Calculated properties

α-nickel(II) sulfide by LAK → rigidity modulus μ of the isotropic aggregate 45.7 GPa, Young's modulus (isotropic average) 119 GPa, Poisson's ratio of a randomly oriented polycrystal 0.297, single-crystal elastic constant C11 189 GPa, single-crystal elastic constant C12 75.2 GPa, single-crystal elastic constant C13 51.9 GPa
α-copper gallium oxide by r2SCAN+rVV10 → atomization energy per atom 4.77 eV/atom
LaPO4 (P21/c), on the r2SCAN structure by an optimally tuned hybrid with spin-orbit coupling → calculated smallest direct gap 9.12 eV [measured: band gap 8.7 eV]
orthorhombic dicalcium germanide by PBE0 → volume per atom 28.1 Å3/atom [measured: Ca2Ge (P63mc): volume 31.39 Å³/atom (diffraction)]
manganese bromide (P-3m1) by MACE-MPA-0 (a learned potential that was trained on PBE), at its own relaxed structure and not DFT's → formation energy from the elements -0.81 eV/atom [measured: formation enthalpy -379.4 kJ/mol (298 K)]
Ga1 Ti2 (P63/mmc) by HSEsol → spin contribution to the Ti magnetic moment 1.26 μB
celestine (strontium sulfate) (Pnma) by r2SCAN+D3 → ion-clamped dielectric constant 2.70
copper(II) metaarsenite (P42/mbc) by B3LYP → single-crystal elastic constant C33 152 GPa, single-crystal elastic constant C44 11.7 GPa, single-crystal elastic constant C66 8.9 GPa